Computed values

- Ag2O7P2 (C2/m): DFT-PBEsol lowest zone-center optical phonon frequency (negative if imaginary) 52.29 cm⁻¹
- S2Si (P3221), at 1.5 GPa: r2SCAN+D3(BJ)-ATM lowest zone-center optical phonon frequency (negative if imaginary) 73.16 cm⁻¹, one-third of the trace of the high-frequency dielectric tensor 5.653, orientationally averaged refractive index in the long-wavelength limit 2.378, refractive index difference ne − no 0.128
- AlPt4Ti (Cmmm), on the lattice of TiCu4Al: EAM (force field) lowest zone-center optical phonon frequency (negative if imaginary) -59.12 cm⁻¹
- CoRh7 (Fm-3m): HISS (remark: not the ground state) lowest zone-center optical phonon frequency (negative if imaginary) 129.2 cm⁻¹
- Hg5Mg3S6Se2 (P3m1): DFT (r2SCAN) lowest zone-center optical phonon frequency (negative if imaginary) 13.75 cm⁻¹
- Heusler InMnPd2, +1.5% biaxial strain in the (001) plane: MACE-MPA-0 (machine-learned potential) lowest zone-center optical phonon frequency (negative if imaginary) 109.5 cm⁻¹
- InN4ScY2 (Cmmm), -3% uniaxial strain along [010], other dimensions held: DFT-PBEsol lowest zone-center optical phonon frequency (negative if imaginary) 84.41 cm⁻¹
- AlCoIrTi (F-43m), at 4 GPa: hybrid DFT (HSE06) lowest zone-center optical phonon frequency (negative if imaginary) 196.2 cm⁻¹
- Al3PSb2 (Imm2): DFT (r2SCAN) lowest zone-center optical phonon frequency (negative if imaginary) 71.84 cm⁻¹, lattice thermal conductivity (κxx + κyy + κzz)/3 at 300 K 38.64 W m-1 K-1, average lattice thermal conductivity of the isotopically pure crystal at 300 K 39.70 W m-1 K-1
- LaO6PbSb (P312), at 10 GPa: DFT-PBEsol lowest zone-center optical phonon frequency (negative if imaginary) 49.97 cm⁻¹, one-third of the trace of the high-frequency dielectric tensor 4.440, orientationally averaged refractive index in the long-wavelength limit 2.107, refractive index difference ne − no -0.146
- Cd2Mg4S5Se (R3m): hybrid DFT (HSE06) lowest zone-center optical phonon frequency (negative if imaginary) 30.50 cm⁻¹
- GaMg2PtSr (I4mm): DFT-PBEsol lowest zone-center optical phonon frequency (negative if imaginary) 80.27 cm⁻¹, ab-plane electron-phonon resistivity at 300 K 17.13 micro-ohm cm, phonon-limited resistivity along the c axis at 300 K 12.03 micro-ohm cm, electron-phonon coupling constant λ 0.374, average distance an electron travels between collisions at 300 K 8.679 nm
- In4PSb3 (P-4m2): DFT-PBEsol lowest zone-center optical phonon frequency (negative if imaginary) 33.67 cm⁻¹
- BN (F-43m), -1% uniaxial strain along [001]: r2SCAN+D3(BJ) lowest zone-center optical phonon frequency (negative if imaginary) 1058 cm⁻¹, one-third of the trace of the high-frequency dielectric tensor 4.441, orientationally averaged refractive index in the long-wavelength limit 2.107, refractive index difference ne − no -0.012 [observed: unstrained BN (hexagonal layered (hBN), P63/mmc): size of the birefringence = 0.9 (single crystal, at 250 nm, optically negative, imaging spectroscopic ellipsometry); unstrained BN (zincblende, F-43m): electronic permittivity = 4.5, refractive index = 2.1 (300 K)]
- MgMn4Zr (F-43m): DFT-PBEsol lowest zone-center optical phonon frequency (negative if imaginary) 132.8 cm⁻¹
- Nb3Pd (Pm-3n): PET-OMat-S (machine-learned potential) lowest zone-center optical phonon frequency (negative if imaginary) 99.67 cm⁻¹